compound & space group & case & functional & remark & result & expt. \\
\hline
Si2 Ta3 & P4/mbm, No. 127 & - & r²SCAN & - & N(E) within ~0.4 eV of E$_F$ 0.484 states/eV per atom; highest phonon frequency at q = 0 for the cell used in the calculation 482.4 cm-1 & - \\
ordered Cd$_{0.5}$Hg$_{0.5}$Se$_{0.5}$Te$_{0.5}$ & R3m, No. 160 & biaxial ε$_∥$ = +1%, (0001) plane & r²SCAN & - & out-of-plane strain normal to (0001) -0.847 % & - \\
EuMnSbF & Pmmn & at 4.5 GPa & HSE06 & - & net magnetic moment μ 0.00 μB per atom & - \\
B2 La1 Mo2 N2 Y1 & P4mm, No. 99 & - & PET-OMat-S (machine-learned potential) & - & volume 14.0 Å^3/atom & - \\
AgCuAl2 & P63mc & - & LAK & - & volume 16.1 Å^3/atom & - \\
Al2 Ga1 Pt1 Sr2 & P$\bar{6}$m2, No. 187 & - & LDA & - & N(E) within ~0.2 eV of E$_F$ 0.686 states/eV per atom & - \\
α-Cr$_2$O$_3$ & - & - & r²SCAN & not the ground state & net magnetic moment μ 1.20 μB per atom & - \\
As1 Ge1 O6 V1 & P312, No. 149 & - & HSE06 & - & lowest zone-centre optic mode frequency (negative when imaginary) -208.1 cm-1 & - \\
F6 In1 Th1 Tl1 & P$\bar{6}$, No. 174 & biaxial ε$_∥$ = +1.5%, (0001) plane & HSE06 & - & volume 18.3 Å^3/atom & - \\
Sr2GaNbO6 & I4/m & - & PET-OMAD-S (machine-learned potential) & without LO-TO splitting & maximum zone-center phonon frequency (no LO-TO splitting) 809 cm-1 & - \\
Cu1 Ir1 Ti1 & Cmcm, No. 63 & - & PBEsol & - & volume 14.2 Å^3/atom & - \\
B20 RuGe & P213 & +1% uniaxial strain along [110] & PBEsol & doubtful: the gap is so narrow that the bands may be crossed or inverted & computed smallest direct gap 0.230 eV & unstrained RuGe (B20 cubic, P213): band gap 0.15 eV (ceramic, electrical resistivity) \\
Os2 P2 Y1 & I4/mmm, No. 139 & - & HSE06 & - & N(E) within ~0.2 eV of E$_F$ 0.200 states/eV per atom & - \\
Ge2 Ir1 La1 Pd1 & I$\bar{4}$m2, No. 119 & - & LAK & - & enthalpy of formation -0.78 eV per atom & - \\
Fe1 Ti4 & I4/m, No. 87 & - & PBEsol & - & N(E) within ~0.2 eV of E$_F$ 1.298 states/eV per atom & - \\
Ga1 Ti3 Zn2 & P4/mmm, No. 123 & - & HISS & - & N(E) within ~0.2 eV of E$_F$ 0.607 states/eV per atom; elastic modulus C$_{11}$ 131.5 GPa; elastic modulus C$_{12}$ 142.3 GPa; elastic modulus C$_{13}$ 101.4 GPa; elastic modulus C$_{33}$ 155.3 GPa; elastic modulus C$_{44}$ 97.09 GPa & - \\